PBE+D3 run on CdZnSn2O6 in R3 finished: volume = 12.7 Å³/atom
PBE+D3(BJ) run on WSSe in P-6m2, +2% biaxial strain in the (0001) plane finished: volume = 19.2 Å³/atom
r²SCAN run on VWO5 in I4mm finished: volume = 16.4 Å³/atom
GGA-PBE run on WTiCN in P-3m1, (0001) biaxial strain, ε = +0.75% finished: density of states at the Fermi level = 0.683 states/eV per atom
GGA-PBE run on MgAg2In in Fm-3m, -3% strain applied along the [111] axis finished: volume = 19.0 Å³/atom
GGA-PBE run on Ga3PAs2 in P3m1, (0001) biaxial strain, ε = -1.5% finished: volume = 22.2 Å³/atom
mBJ run on ScBiAl2O6 in R3, -1.6% strain applied along the [0001] axis finished: hole mass (harmonic mean over directions) = 1.691 m_e
MACE-MPA-0 (machine-learned potential) run on ordered Hf0.8Zr0.2N in R-3m finished: lowest optical phonon at the zone centre (negative if imaginary) = 69.71 cm⁻¹
MS2 run on LiPdGaCl6 in P-31c finished: density of states within about 0.4 eV of the Fermi level = 0.490 states/eV per atom
GFN1-xTB (tight binding) run on GeSi2 in C2/m, ε = +3.6% along [100], all other strain components zero finished: lowest optical phonon at the zone centre (negative if imaginary) = 90.79 cm⁻¹
GGA-PBEsol run on AlAsS4 in Cmmm, in the AlVS4 lattice finished: mean distance to the nearest neighbour = 2.299 Å, mean distance from the As site to its 6 nearest neighbours = 2.356 Å
r2SCAN+D3(BJ) run on CuP2SbSe6 in C2 finished: calculated band gap = 1.08 eV
PET-OMat-S (machine-learned potential) run on TaCrN2 in P3m1 finished: energy of formation = -0.66 eV/atom
DFT-LDA run on β-Sn3N4 finished: bulk modulus = 130 GPa; vs observed: Sn3N4 (Fd-3m): bulk modulus 158 GPa (powder, high-pressure X-ray diffraction in argon)
GGA-PBE run on Ta5W2C7 in R-3m, pressurized to 5 GPa finished: density of states within about 0.4 eV of the Fermi level = 0.361 states/eV per atom
GGA-PBE run on MgCuAl4O8 in F-43m finished: energy of formation = -2.63 eV/atom
GGA-PBEsol run on Cd3Hg4S4Se3 in R3m finished: energy of formation = -0.35 eV/atom
GGA-PBE run on YZrCl2, ultrathin sheet, biaxial strain ε∥ = +1.2% finished: calculated band gap = 0.00 eV
GGA-PBEsol run on Hg2Nb2O7 in Fd-3m, (001) biaxial strain, ε = +1% finished: calculated smallest direct gap = 0.905 eV
revTPSS run on MnS in R-3m, +1.6% biaxial strain in the (0001) plane finished: largest spin moment on one atom = 4.194 μB; vs observed: unstrained MnS (α, Fm-3m): ordered moment 5 μB (for Mn, 4.2 K)
GGA-PBEsol run on Eu3In2O5F2 in I4/mmm finished: largest spin moment on one atom = 6.886 μB
WC run on Ga3AlPBi3 in Cm, on the lattice of Ga3AlPSb3 finished: density of states within about 0.2 eV of the Fermi level = 0.069 states/eV per atom
GGA-PBE run on ZnRh2O4 in Fd-3m, -2% biaxial strain in the (001) plane finished: calculated band gap = 0.87 eV; vs observed: unstrained ZnRh2O4 (spinel, Fd-3m): band gap 2.2 eV (approximate)
PET-MAD-S 1.6 (machine-learned potential) run on GaS, sheet, +1% uniaxial strain in its plane, at right angles to a shortest lattice vector (remark: without LO-TO splitting) finished: top optical phonon = 365 cm-1
GGA-PBE run on Co3Pd5Ni2 in P3m1, -1.5% strain applied along the [11-20] axis finished: net moment = 0.84 μB/atom
GGA-PBE run on Zn2HfGeO6 in R3 finished: volume = 10.9 Å³/atom
GGA-PBEsol run on Sr2TiRuO6 in I4/m finished: density of states within about 0.2 eV of the Fermi level = 0.274 states/eV per atom, spin polarisation near the Fermi level = -63.67 %, largest spin moment on one atom = 1.016 μB
GGA-PBE run on TaNb2WC4 in R3m finished: energy of formation = -0.42 eV/atom
HSE run on ordered AlP0.5Sb0.5 in R3m, pressurized to 6 GPa finished: calculated band gap = 0.84 eV
GGA-PBE run on LiBiTi2O6 in P4/mmm finished: energy of formation = -2.34 eV/atom
r²SCAN run on TaN in I41md, -1% biaxial strain in the (110) plane finished: strain normal to the (110) plane = 0.514 %
r2SCAN+rVV10 run on Pd2Si in P6_3/mmc (remark: doubtful: it includes the strain energy of another functional's geometry) finished: energy of formation = -0.50 eV/atom; vs observed: Pd2Si (P-62m): formation enthalpy -240.2 kJ/mol